We ran r2SCAN on pyrite-type PtP2 and found that its Poisson's ratio (Hill average) is 0.222, its longitudinal speed of sound in a polycrystal is 6.364 km/s, its transverse speed of sound in a polycrystal is 3.805 km/s and its elastic Debye temperature is 501.6 K. We ran PBE on B2 NiAl in Pm-3m and found that its Poisson's ratio (Hill average) is 0.304, its longitudinal speed of sound in a polycrystal is 6.596 km/s, its transverse speed of sound in a polycrystal is 3.501 km/s and its elastic Debye temperature is 507.4 K. In experiments on it, the Poisson's ratio is 0.31 (CsCl type (B2)). We ran vdW-DF-cx on S in Pm-3m and found that its Poisson's ratio (Hill average) is 0.410, its longitudinal speed of sound in a polycrystal is 6.110 km/s, its transverse speed of sound in a polycrystal is 2.384 km/s and its elastic Debye temperature is 312.5 K. In the lab, S (Fddd) shows a Debye temperature of 188 K (with the velocities taken at room temperature, from ultrasonic velocities, on a single crystal). In the lab, S (amorphous, glassy) shows a Poisson's ratio of 0.379 (273 K). When cubic perovskite CsSnF3 is calculated with PBE+SOC, the Poisson's ratio (Hill average) is 0.322, the longitudinal speed of sound in a polycrystal is 3.697 km/s, the transverse speed of sound in a polycrystal is 1.894 km/s and the elastic Debye temperature is 224.7 K.